Simulation summary

Compound, Symmetry, Method, Remark, Formation energy per atom [eV per atom], measured
Ba2ScTaO6, Amm2, r²SCAN, doubtful: it includes the strain energy of another functional's geometry, -3.44, -
Ga2NSb, P3m1, LDA, -, -0.18, -
ScGaAlN3, Cmcm, GGA-PBE, -, -0.94, -
Cu2NiSn, Fm-3m, GGA-PBEsol, -, 0.00, "Cu2NiSn (alloy, Fm-3m): formation enthalpy -56.39 kJ/mol (298 K, tin solution drop calorimetry)"
TaVO5, "Pm, No. 6", LDA, -, -2.83, -
Al2NbSbO8, Cm, r²SCAN+D3(BJ), doubtful: it includes the strain energy of another functional's geometry, -2.66, -
InGa4AlN6, Cm, PET-OMat-S (machine-learned potential), -, -0.54, -
MoReSe4, "P-6m2, No. 187", GGA-PBE, doubtful: it includes the strain energy of another functional's geometry, -0.36, -
marcasite-type FeP2, Pnnm, GGA-PBE, -, -0.56, formation enthalpy -46 kcal/mol (298 K)
CdBeSeTe, "P3m1, No. 156", MACE-MPA-0 (machine-learned potential), -, -0.51, -
BaSrZr2O6, "Amm2, No. 38", GGA-PBE, doubtful: it includes the strain energy of another functional's geometry, -3.26, -
HfTa2O6, "P-3m1, No. 164", optB86b-vdW, doubtful: it includes the strain energy of another functional's geometry, -2.96, -